DFT results

Q: What does rSCAN give for BiSbSe₃ [C2/m]?
A: The calculated band gap is 0.00 eV.

Task: estimate the PBEsol result for ordered Mn₂Ga₀.₅Al₀.₅ [Cmmm].
Answer: calculated band gap 0.00 eV

Task: estimate the evGW0@r2SCAN result for K₅AuO₂Se [P4/mmm].
Answer: calculated band gap 3.05 eV

Task: estimate the HSE06 result for Ba₃SrTaNbO₉ [P3m1] (+3% biaxial (0001) strain at constant perpendicular cell length).
Answer: calculated band gap 4.53 eV

Q: What does r2SCAN give for La₂Ni₄GaSi₃ (lanthanum nickel gallium silicide) [P-4m2]?
A: The calculated band gap is 0.00 eV.

Task: estimate the sX-LDA result for Si2CP4 [Aea2].
Answer: calculated band gap 0.20 eV

Q: What does HISS give for wurtzite MgS [P63mc]?
A: The calculated band gap is 5.09 eV.

Task: estimate the HSE06 result for AuPbTeF [P4/nmm] (fixed AgPbTeF cell).
Answer: calculated band gap 0.89 eV

Experiment gives ZnTe (F-43m) at ambient pressure a band gap of 2.2 eV (approximate).
Task: estimate the TPSSh result for ZnTe (zinc telluride) [P6₄22] (under 6 GPa).
Answer: calculated band gap 1.39 eV

Q: What does HISS give for InNbO₄ (indium niobium oxide) [P-1]?
A: The calculated band gap is 4.92 eV.

Task: estimate the LDA result for Sr2CaRuO6 [I4/m] (-0.8% biaxial strain in the (001) plane).
Answer: calculated band gap 0.00 eV

Task: estimate the SCAN result for Sr2MgPd4Sb3 [P-4m2].
Answer: calculated band gap 0.00 eV

Q: What does r2SCAN+rVV10 give for AlB₅N₃Sb₃ [Amm2]?
A: The calculated band gap is 0.00 eV.

Task: estimate the PBEsol result for intermetallic Mo₄Al [I4/m].
Answer: calculated band gap 0.00 eV

Task: estimate the DD-r2SCANH result for AlAgMo₂O₈ (aluminum silver molybdenum oxide) [P-3m1].
Answer: calculated band gap 6.36 eV

Experimentally, BaSbO3 (breathing-distorted cubic perovskite, Fm-3m) has a smallest direct gap of 2.54 eV (powder, 300 K, diffuse reflectance spectroscopy).
Q: What does WC give for BaSbO3 [C2/m]?
A: The calculated band gap is 0.56 eV.